Simulation summary

r2SCAN+D4 gives the Cd_{i}^0 defect in Cd2OS (space group No. 62) (32-atom simulation cell) a net spin moment of the cell of 0.000 μB and a largest spin moment on one atom of 0.000 μB.
DFT-PBEsol gives a (0001) film of Ti6Bi2N (about 14 Å thick (on the ordered crystal's own axes), with As for the outermost Bi) a net magnetic moment of 0.18 μB/atom.
DFT-PBEsol gives Cd3ZnHgSeTe4 (space group Pm) a volume of 31.6 Å³/atom.
DFT-r2SCAN predicts that Zr6N2O (space group No. 58) has a density of states within about 0.4 eV of the Fermi level of 0.635 states/eV per atom.
SevenNet-l3i5 (machine-learned potential) gives GdNi4As2(100) surface (space group No. 136) (slab thickness = 3.6 Å) a surface energy of 1.38 J/m2.
DFT-r2SCAN gives the Sb_{As}^0 defect (site 3 of 4) in Ga4BAs4Sb (space group No. 160) (relative to the pure elements, supercell of 40 atoms) a formation energy of 0.82 eV.
DFT-r2SCAN gives the Bi_{Co} defect in cobalt distannide (space group No. 140) (1-in-8 replacement) a density of states within about 0.4 eV of the Fermi level of 0.594 states/eV per atom.
PET-OMAD-S (machine-learned potential) predicts that a neutral Ti-on-Nb antisite (next to 4 Nb, 2 Ta and 2 Ti) in TiTaNb3 (space group P-1) (30-atom cell, from the pure elements) has a formation energy of 0.11 eV.
r2SCAN+rVV10 predicts that the Al_{Ge} defect in Sr3Ga3Ge2TaO14 (space group No. 150) (1-in-4 replacement) has a net spin moment of the cell of 1 μB and a largest spin moment on one atom of 0.416 μB.
DFT-HSE06 gives PbCd2ZnSe4(010) surface (space group No. 8) (slab thickness = 10.6 Å) an electron affinity of 3.66 eV.
DFT-r2SCAN predicts that the Zr_{Ta} defect (site 2 of 2) in calciotantite (CaTa4O11) (1-in-8 replacement) has a computed widest gap near the Fermi level of 3.224 eV and a computed gap between filled and empty levels of 0.569 eV. As measured, undoped CaTa4O11 (P6322) has a band gap of 4.5 eV (optical transmission).
DFT-r2SCAN predicts that the Ge_{In} defect (site 1 of 7) in a sheet of In7GaSe5S3 (1-in-14 replacement) has a substitution energy of 1.88 eV.
r2SCAN+D3(BJ)-ATM predicts that the O_{N} defect (site 4 of 6) in Sc2In3AlN6 (space group No. 25) (1-in-12 replacement) has a substitution energy of -1.83 eV.
DFT (LDA) gives Ca substituting for Mg (next to 2 Cu, 2 La and 8 Mg) in Mg4LaCu (space group P-62m) (1 in 24) a density of states within about 0.4 eV of the Fermi level of 0.605 states/eV per atom.
r2SCAN-L predicts that TaNbWAl9 (space group No. 42) has a density of states within about 0.4 eV of the Fermi level of 0.313 states/eV per atom.
DFT-r2SCAN gives the (010) surface of Mg2Zn2S3Te (space group Cm) (4.0 Å film) a surface energy of 0.35 J/m2.
DFT-r2SCAN gives Pb substituting for Ta in HfTiTa2Ge2 (space group I4mm) (1 in 10) a density of states within about 0.4 eV of the Fermi level of 0.471 states/eV per atom.
MS-PBEl predicts that Na4OI2 (space group No. 139) has a computed smallest direct gap of 2.946 eV.
DFT-PBEsol gives the Mg_{Ga} defect (site 1 of 4) in Ga2AlAsSb2 (space group No. 6) (1-in-8 replacement) a substitution energy of 0.54 eV.
DFT (LDA) predicts that Cu3Ru3Nb2 (space group No. 164) has a density of states within about 0.4 eV of the Fermi level of 0.601 states/eV per atom.
DFT-PBEsol gives La2SeS (space group No. 123) a density of states within about 0.4 eV of the Fermi level of 0.571 states/eV per atom.
DFT-PBEsol predicts that Te substituting for Y in scheelite-type YVO4 (space group I41/a) (1 in 4) has a substitution energy of 8.88 eV.
DFT-r2SCAN predicts that RbMgCrBr6(11-20) surface (space group No. 149) (slab thickness = 6.6 Å) has an electron affinity of 5.70 eV.
DFT (LDA) predicts that W substituting for Nb in Ta2NbSi2 (space group P4/mbm) (1 in 6) has a density of states within about 0.4 eV of the Fermi level of 0.569 states/eV per atom.